## Mg<sub>3</sub>PtAu<sub>2</sub> (space group P4/mmm)
PBEsol results
lattice parameter along the a axis: 3.174 angstrom
length of lattice vector c: 9.881 angstrom
mass density: 11.04 g/cm³
average nearest-neighbor distance: 2.768 angstrom

## MoPt<sub>2</sub> (space group Immm), pressurized to 8 GPa
r2SCAN results
lattice parameter along the a axis: 2.732 angstrom
unit-cell parameter b: 3.926 angstrom
length of lattice vector c: 8.234 angstrom
mass density: 18.27 g/cm³
average nearest-neighbor distance: 2.707 angstrom
min. Mo–1NN distance: 2.732 angstrom
experiment: MoPt2 (Immm): a = 2.765, b = 3.938, c = 8.296 Å (diffraction, on the paper's own axes)

## U<sub>4</sub>ReOsAl<sub>6</sub> (space group P-3m1), +1.5% uniaxial strain parallel to [0001]
PBEsol results
lattice parameter along the a axis: 5.192 angstrom
length of lattice vector c: 9.116 angstrom
mass density: 11.63 g/cm³
average nearest-neighbor distance: 2.757 angstrom
min. Os–1NN distance: 2.716 angstrom
maximum first-shell bond length around osmium: 3.024 angstrom

## Sr<sub>4</sub>ZnCdO<sub>6</sub> (space group C2/m), pressurized to 2 GPa
HSE06 results
lattice parameter along the a axis: 5.312 angstrom
unit-cell parameter b: 13.28 angstrom
length of lattice vector c: 5.307 angstrom
mass density: 5.613 g/cm³
average nearest-neighbor distance: 2.191 angstrom
min. Zn–1NN distance: 1.900 angstrom

## Rb<sub>2</sub>Ni<sub>2</sub>ZnO<sub>4</sub> (space group C2/c)
PBE+U results
lattice parameter along the a axis: 15.57 angstrom
unit-cell parameter b: 6.556 angstrom
length of lattice vector c: 5.814 angstrom
lattice angle β of the conventional cell: 101.7 deg

## HfTa<sub>4</sub>C<sub>3</sub>N (space group Cm), +0.5% uniaxial strain parallel to [100]
r2SCAN results
lattice parameter along the a axis: 10.02 angstrom
unit-cell parameter b: 4.447 angstrom
length of lattice vector c: 7.065 angstrom
mass density: 14.24 g/cm³
average nearest-neighbor distance: 2.154 angstrom
min. Ta–1NN distance: 2.124 angstrom

## OsBi<sub>6</sub>O<sub>12</sub> (space group R-3)
r2SCAN+D3(BJ) results
lattice parameter along the a axis: 10.27 angstrom
length of lattice vector c: 9.298 angstrom
mass density: 9.597 g/cm³
average nearest-neighbor distance: 2.096 angstrom

## Mn<sub>3</sub>B<sub>4</sub> (space group Immm), pressurized to 8 GPa
r2SCAN results
lattice parameter along the a axis: 2.920 angstrom
unit-cell parameter b: 2.964 angstrom
length of lattice vector c: 12.76 angstrom
mass density: 6.258 g/cm³
average nearest-neighbor distance: 1.917 angstrom
min. Mn–1NN distance: 2.140 angstrom
experiment: Mn3B4 (Immm): a = 2.96, b = 3.032, c = 12.86 Å (diffraction, on the paper's own axes); Mn3B4 (Immm) at ambient pressure: density = 6.12 g/cm³

## Fe2Se3 (space group R-3), no spin
PBEsol results
lattice parameter along the a axis: 6.054 angstrom
length of lattice vector c: 14.97 angstrom
mass density: 7.310 g/cm³
average nearest-neighbor distance: 2.344 angstrom

## ZrP2O6H2 (space group P-3m1), -0.8% biaxial strain in the (0001) plane
HSE06+D3 results
lattice parameter along the a axis: 5.400 angstrom
length of lattice vector c: 5.588 angstrom
mass density: 2.956 g/cm³
average nearest-neighbor distance: 1.518 angstrom
min. P–1NN distance: 1.391 angstrom
maximum first-shell bond length around phosphorus: 1.512 angstrom
experiment: unstrained ZrP2O6H2 (P-3m1): a = 5.418, c = 5.579 Å (diffraction)

## wurtz-stannite AgCd<sub>2</sub>GaS<sub>4</sub>, -2.4% uniaxial strain parallel to [001]
r2SCAN results
lattice parameter along the a axis: 8.239 angstrom
unit-cell parameter b: 6.986 angstrom
length of lattice vector c: 6.475 angstrom
mass density: 4.729 g/cm³
average nearest-neighbor distance: 2.374 angstrom
min. Ag–1NN distance: 2.554 angstrom
experiment: AgCd2GaS4 (Pmn21): a = 8.139, b = 6.939, c = 6.601 Å (on the paper's own axes); unstrained AgCd2GaS4 (orthorhombic, Pmn21): density = 4.7557 g/cm³ (X-ray density)

## LuPdAl (space group Pnma), +1.5% uniaxial strain parallel to [001]
r2SCAN results
lattice parameter along the a axis: 6.713 angstrom
unit-cell parameter b: 4.342 angstrom
length of lattice vector c: 7.786 angstrom
mass density: 9.025 g/cm³
average nearest-neighbor distance: 2.658 angstrom
min. Pd–1NN distance: 2.574 angstrom

## Cs2NaLi2Br5 (space group P1), +1.5% uniaxial strain along [100]
PBEsol results
lattice parameter along the a axis: 4.528 angstrom

## ZrTiNbSb (space group I4/mmm)
r2SCAN results
lattice parameter along the a axis: 5.067 angstrom
length of lattice vector c: 12.25 angstrom
mass density: 7.467 g/cm³
average nearest-neighbor distance: 2.953 angstrom

## PbHgSe2 (space group Amm2), at 4 GPa
r2SCAN+rVV10 results
lattice parameter along the a axis: 4.329 angstrom
unit-cell parameter b: 3.902 angstrom
length of lattice vector c: 11.49 angstrom
mass density: 9.679 g/cm³
average nearest-neighbor distance: 2.805 angstrom

## CuPtCo<sub>2</sub>O<sub>4</sub> (space group P2/c), pressurized to 2 GPa
r2SCAN results
lattice parameter along the a axis: 6.064 angstrom
unit-cell parameter b: 5.612 angstrom
length of lattice vector c: 4.863 angstrom
mass density: 9.172 g/cm³
average nearest-neighbor distance: 1.901 angstrom
min. Cu–1NN distance: 1.918 angstrom